alpha-Si3N4 (space group P31c), +3% biaxial strain in the (0001) plane; GFN1-xTB (tight binding); volume 12 Å³ per atom; vs measured: unstrained Si3N4 (P31c): volume 10.49 Å³/atom (diffraction)
AuCu (space group Amm2); PBE; volume 16 Å³ per atom; vs measured: AuCu (P4/mmm): volume 14.39 Å³/atom (diffraction)
GeSc2Se2Te2 (space group I-4m2), +1.6% biaxial strain in the (001) plane; LDA; volume 26 Å³ per atom
GePbCSn (space group R3m, No. 160); LDA; volume 23 Å³ per atom